First-principles data

| Compound | Space group | System | Theory | Remark | Result | experiment |
|---|---|---|---|---|---|---|
| CoPdGe | P-62m | - | SevenNet-l3i5 (machine-learned potential) | - | Voigt–Reuss–Hill shear modulus 36.81 GPa; VRH Young's modulus 102.8 GPa; C11 205.3 GPa; C12 134.6 GPa; C13 153.1 GPa; C33 197.6 GPa | - |
| PtAu | Pm, no. 6 | - | LAK | - | computed electronic band gap 0.0 eV | Au0.5Pt0.5 (alloy): band gap = 0 eV (metallic, no gap) |
| GeSi2O6 | C222, no. 21 | uniaxial [100] strain of -1% | GLLB-SC | - | electron band mass 0.59 m0 | - |
| TiTaRuCo | P4mm | +1% biaxial strain in the (110) plane | PBE | - | magnetization M 0.4 μB per atom | - |
| WMoSe6 | P21 | - | r²SCAN | - | density of electronic states g(E) within roughly 0.4 eV on either side of the Fermi level 0.366 states/eV per atom | - |
| fluorite-type ScH2 | Fm-3m | - | PBEsol | - | density 2.951 g/cm3; average nearest-neighbor distance ⟨dNN⟩ 2.047 Å; length of lattice vector a 4.728 Å; average nearest-neighbor distance at the 8-coordinate Sc site 2.047 Å | density = 2.851 g/cm³ (X-ray), a = 4.783 Å (diffraction) |
| BiSi2NbO8 | I-4m2, no. 119 | uniaxial [001] strain of +0.75% | PBE | - | cell volume per atom 12 Å3/atom | - |
| CdTeMoO6 | P-421m | +1% biaxial strain in the (001) plane | PBE+D3(BJ) | without LO-TO splitting | highest optical phonon frequency at Γ 939 1/cm | - |
| BiAgO2 | R-3m, no. 166 | - | PBE | - | cell volume per atom 19 Å3/atom | - |
| LaCu2 | P6/mmm | - | r²SCAN | - | density of electronic states g(E) within roughly 0.2 eV on either side of the Fermi level 0.598 states/eV per atom; mean carrier speed at the Fermi energy 5.622 10⁵ m/s | - |
| InAlN2 | Pna2_1, no. 33 | - | PBEsol | - | cell volume per atom 13 Å3/atom | - |
| Ta2NbN3 | Imm2, no. 44 | Imm2 ordering, 42% unlike pairs | PBEsol | - | density 12.91 g/cm3; average nearest-neighbor distance ⟨dNN⟩ 2.211 Å; length of lattice vector a 2.929 Å; b-axis lattice constant 17.21 Å; cell parameter along the c axis 5.073 Å | - |
| NiCuAl | P3m1, no. 156 | +3.6% (10-10) biaxial strain, out-of-plane dimension fixed | EAM (force field) | - | total energy per atom referenced to zero strain 18.20 meV atom⁻¹; average in-plane stress (tensile positive) 6.200 GPa | - |
| LiNiOS | R3m, no. 160 | under an applied pressure of 8 GPa | PBE | - | cell volume per atom 11 Å3/atom | - |
| TiCrC2 | R-3m | -1.2% uniaxial strain along [0001] | PBEsol | - | density of electronic states g(E) within roughly 0.2 eV on either side of the Fermi level 0.499 states/eV per atom; mean carrier speed at the Fermi energy 2.864 10⁵ m/s; total energy per atom referenced to zero strain 2.024 meV atom⁻¹; σ (uniaxial, tension positive) -5.935 GPa | - |
| CuMgSe2 | R3m, no. 160 | - | PBEsol | - | formation energy per atom -0.6 eV/atom | - |
| Ba2GdBiO6 | Fm-3m, no. 225 | - | PBE+U | - | length of lattice vector a 8.765 Å | - |
| cubic rubidium sulfide | - | - | CHGNet 0.3.0 (machine-learned potential) | - | cell volume per atom 40 Å3/atom | volume = 37.31 Å³/atom (diffraction) |
| LaIr3Ge2 | P6/mmm, no. 191 | uniaxial [1-100] strain of +3% | r²SCAN | - | density of electronic states g(E) within roughly 0.2 eV on either side of the Fermi level 0.285 states/eV per atom; total energy per atom referenced to zero strain 12.67 meV atom⁻¹; σ (uniaxial, tension positive) 7.495 GPa | - |
| LiICl2 | R-3m, no. 166 | - | LDA | - | computed minimum direct band gap 1.818 eV | - |
| MoZrCrN3 | P3m1, no. 156 | using the HfZrCrN3 cell parameters | HSE06 | - | magnetization M 0.0 μB per atom | - |
| TaCo6Ge6 | P6/mmm, no. 191 | - | MACE-MPA-0 (machine-learned potential) | - | cell volume per atom 13 Å3/atom | - |
| RuTaO4 | P2_1/c, no. 14 | - | PBEsol | - | magnetization M 0.1 μB per atom | - |
| LiAuSb | P4/nmm | - | LDA | - | density of electronic states g(E) within roughly 0.2 eV on either side of the Fermi level 0.496 states/eV per atom | - |